Simulation summary

At the MS-PBEl level, Ca4Zn in I4/mmm, #139 shows an electronic DOS in a window of about ±0.2 eV centered on the Fermi energy of 0.897 states/eV per atom. At the PBEsol level, ordered NbGa0.5Al1.5 in R-3m, #166 (at 3 GPa) shows an electronic DOS in a window of about ±0.2 eV centered on the Fermi energy of 0.556 states/eV per atom. According to r2SCAN, CaLaPt2As2 in P-3m1, #164 (remark: without LO-TO splitting) has a top zone-centre optical mode of 217 cm⁻¹. At the WC level, InBiSb2O6 in Pc, #7 (remark: doubtful: it includes the strain energy of another functional's geometry) shows an energy of mixing ΔE_mix (reference states: BiSbO3 and InSbO3, both in space group Pna21) of 20.52 meV/atom. At the r2SCAN level, B20 RuGe in P213 (-1% uniaxial strain along [001]) shows a lowest optical phonon frequency at Γ (imaginary shown as negative) of 119.2 cm⁻¹. At the PET-OMAD-S (machine-learned potential) level, YRu in Pm-3m, #221 shows a compression modulus of 111 GPa. According to LDA, Zn2HgSTe2 in Imm2 has an atomic volume of 26 Å3/atom. According to PBEsol, Cu2ZnSiS3Te in Cm, #8 (remark: without LO-TO splitting) has a top zone-centre optical mode of 473 cm⁻¹. At the PBEsol level, Zn4Al in C2/m, #12 shows a lattice parameter along the a axis of 8.363 Å, a length of lattice vector b of 3.847 Å, a c-axis lattice parameter of 5.998 Å, a density of 6.506 g/cm3, an avg. NN distance rNN of 2.609 Å and a conventional unit-cell parameter β of 130.3 degrees. According to r2SCAN, PbHg2TeSSe in P21, #4 (remark: without LO-TO splitting) has a top zone-centre optical mode of 263 cm⁻¹. At the PBEsol level, ScAgGa in Imm2, #44 shows a formation energy of -0.5 eV per atom. According to SevenNet-0 (machine-learned potential), In3BiO7 in Cmcm, #63 has an atomic volume of 13 Å3/atom. At the LDA level, Hf2NiAl3 in R-3m shows an atomic volume of 16 Å3/atom. At the PBEsol level, SrAgO2 in P4/mmm, #123 shows an elastic-constant Debye temperature TD of 388.4 K. At the PET-MAD-S 1.6 (machine-learned potential) level, LiTaN2 in I-42d, #122 shows an elastic stiffness coefficient c44 of 56.23 GPa, an isotropic Poisson ratio (VRH) of 0.276, a polycrystalline P-wave velocity of 4.519 km/s, a shear sound speed (polycrystalline) of 2.514 km/s and an elastic-constant Debye temperature TD of 353.2 K. At the PET-OMat-S (machine-learned potential) level, CrB-type YSi shows an atomic volume of 22 Å3/atom. According to MACE-MPA-0 (machine-learned potential), 1T-PdSe2 (-2% strain applied along the [0001] axis) has an atomic volume of 20 Å3/atom. When unstrained PdSe2 (Pbca) is measured, the volume is 21.20 Å³/atom (diffraction). At the LDA level, Ge3S2Se4 in P3m1, #156 shows an electronic DOS in a window of about ±0.2 eV centered on the Fermi energy of 0.299 states/eV per atom. At the r2SCAN level, RuAsTe in P21/c, #14 (sheared by +1.8% between the [100] and [010] axes) shows a lowest optical phonon frequency at Γ (imaginary shown as negative) of 100.8 cm⁻¹. According to PBEsol, InGaAl2P4 in P3m1 has a formation energy of -0.4 eV per atom. According to PBEsol, W3Mo2Ru in P4/mmm, #123 has a lowest optical phonon frequency at Γ (imaginary shown as negative) of 94.25 cm⁻¹. At the PBEsol level, RuRh3Ga4 in P4/mmm, #123 shows a lowest optical phonon frequency at Γ (imaginary shown as negative) of 64.53 cm⁻¹, a basal-plane resistivity due to electron-phonon scattering at room temperature of 11.06 μΩ-cm, a phonon-limited electrical resistivity ρc at room temperature of 11.07 μΩ-cm, an electron-phonon mass enhancement parameter λ of 0.243 and an electron mean free path λ (300 K) of 19.35 nm. According to r2SCAN+rVV10, Te2O2I7Br in P1 (remark: doubtful) has an effective mass of electrons of 0.49 m_0. According to TASK, Ba2MgSe2I2 in I4/mmm, #139 has an effective mass of electrons of 0.53 m_0.